| formula | symmetry | system | functional | remark | result | experiment |
|---|---|---|---|---|---|---|
| BaFe2S4(100) surface | I4/m, No. 87 | t_film = 10.9 Å | r2SCAN | doubtful: it includes the strain energy of another functional's geometry | surface formation energy 0.26 J m-2 | - |
| KAu4In6 | P-6m2, No. 187 | - | PBEsol | - | electronic density of states near the Fermi level (within about 0.4 eV) 0.324 states/eV per atom | - |
| TaNbAsP | Imm2, No. 44 | germanium incorporated on the arsenic sublattice, 1 in every 9 substituted | PET-OMAD-S (machine-learned potential) | - | substitutional energy 0.70 eV | - |
| As3SbSe3Te3 | P1 | - | PBEsol | - | unit-cell parameter a 3.956 Å; b lattice parameter 6.907 Å; unit-cell edge length c 9.844 Å | - |
| rhodium | - | (11-20)-oriented film, t ≈ 8 Å, outermost Rh atoms replaced with Pd | PBE | - | vacuum work function 4.77 eV | - |
| quartz-type germanium dioxide | - | - | PBEsol | - | mean atomic volume 13.6 Å3/atom | volume 13.53 Å³/atom (diffraction) |
| Sr2SeS(110) surface | P4/mmm, No. 123 | t_film = 15.5 Å | PBE | - | theoretical smallest valence-to-conduction band gap at the same k-point 2.402 eV | - |
| niobium nitride | - | (10-10)-oriented film, t ≈ 8 Å, outermost Nb atoms replaced with Ta | PBE | - | vacuum work function 3.97 eV | - |
| MoFe2B4 | Immm | (001) surface, 6.3 Å film | PBEsol | - | ⟨dNN⟩ 1.939 Å; slab thickness between the outermost nuclei 4.554 Å; minimum interatomic distance 1.794 Å | - |
| In2Hf2O7 | C2/m | (010) surface, 4.5 Å film | PBEsol | - | surface formation energy 0.96 J m-2 | - |
| copper diselenide | Pa-3, No. 205 | - | PBEsol | - | electronic density of states near the Fermi level (within about 0.4 eV) 0.567 states/eV per atom | - |
| GaNbC2(10-10) surface | P6_3mc, No. 186 | t_film = 5.9 Å | HSE06@PBE | - | conduction band minimum below the vacuum level 3.02 eV | - |
| NbMnN | I4_1md, No. 109 | - | PET-OMat-S (machine-learned potential) | doubtful: it relaxed to a cell whose proportions differ from the given one's by over 8% | E_form -0.43 eV per atom | - |
| Al5PAs4 | R3m, No. 160 | - | PBEsol | - | K0 75 GPa | - |
| GaAl2 | C2/m | - | PBEsol | - | unit-cell parameter a 14.74 Å; b lattice parameter 2.936 Å; unit-cell edge length c 4.844 Å; ρ_calc 4.102 g/cm3; ⟨dNN⟩ 2.827 Å; lattice parameter β (conventional cell) 107.2 degrees | - |
| InGa2As3 | Imm2, No. 44 | - | HSE06@PBE | - | theoretical smallest valence-to-conduction band gap at the same k-point 0.964 eV | - |
| Zr2O2STe | P2_1, No. 4 | - | LDA | - | E_form -2.50 eV per atom | - |
| 6R-calcium disilicide | - | neutral missing silicon atom (site 1 of 2), 24-site supercell | PBEsol | - | electronic density of states near the Fermi level (within about 0.4 eV) 0.263 states/eV per atom | - |
| NbMoN2 | P-6m2 | - | PBEsol | - | unit-cell parameter a 2.898 Å; unit-cell edge length c 11.31 Å; ρ_calc 8.757 g/cm3; ⟨dNN⟩ 2.186 Å; minimum interatomic distance 2.171 Å | - |
| Sc3Al2N5 | I4/mmm, No. 139 | - | PBEsol | - | E_form -1.67 eV per atom | - |
| TiMo3CN3 | P3m1 | - | PBEsol | - | unit-cell parameter a 2.853 Å; unit-cell edge length c 11.16 Å | - |
| 1T-hafnium diselenide | P-3m1, No. 164 | - | PET-OMat-S+D3(BJ) (machine-learned potential) | - | K0 40 GPa | - |
| ZrTiSi2 | Pmc21 | (010) surface, 5.2 Å film | PBE | - | ⟨dNN⟩ 2.527 Å; slab thickness between the outermost nuclei 4.247 Å; minimum interatomic distance 2.407 Å | - |
| Al12As9SbP2 | Pm | - | PBEsol | - | theoretical widest band gap in the vicinity of the Fermi level 1.175 eV; theoretical energy gap between occupied and unoccupied states 1.175 eV | - |